Within DFT-PBE, B1 indium(III) nitride (remark: doubtful) is found to have a density of states within about 0.4 eV of the Fermi energy of 0.050 states/eV per atom.

A 2D sheet of molybdenum disulphide (MoS2) was studied in Stillinger-Weber (force field), where its average in-plane Young's modulus Y_2D equals 97.70 N/m.

orthorhombic nickel monosilicide (space group Pnma, orthorhombic) was studied in DFT-PBE, where its atomic volume equals 12.2 Å^3/atom. When NiSi (Pnma) is measured, the volume is 12.10 Å³/atom (diffraction).

Within DFT-PBEsol, Sc2AlGaO6 (space group R3) (-1.2% biaxial strain in the (0001) plane) is found to have an atomic volume of 10.0 Å^3/atom.

Within DFT-PBEsol, magnesium scandium sulfide thiospinel ((001) biaxial strain, ε = +1.5%) is found to have a volumetric mass density of 2.696 g/cm^3, an average nearest-neighbor distance of 2.480 Å, a shortest Mg nearest-neighbour distance of 2.448 Å, a longest center-to-vertex distance in the Mg coordination polyhedron of 2.448 Å and a strain along the (001) plane normal of -2.183 %.

Nb3As (space group Pm-3n) was studied in DFT-PBEsol, where its calculated band gap equals 0.00 eV. In experiments on Nb3As (Ti3P type, P42/n), the band gap is 0 eV (a metal, no gap).

Al3As2Sb (space group I-4m2, tetragonal) ((001) biaxial strain, ε = -1%) was studied in DFT-PBE (remark: without LO-TO splitting), where its highest Γ-point phonon frequency equals 364 cm-1.

A 2D sheet of Sn2PtS2Se4 (under an in-plane biaxial strain of +1.6%) was studied in HSE06@PBE, where its valence band maximum below the vacuum level equals 6.32 eV.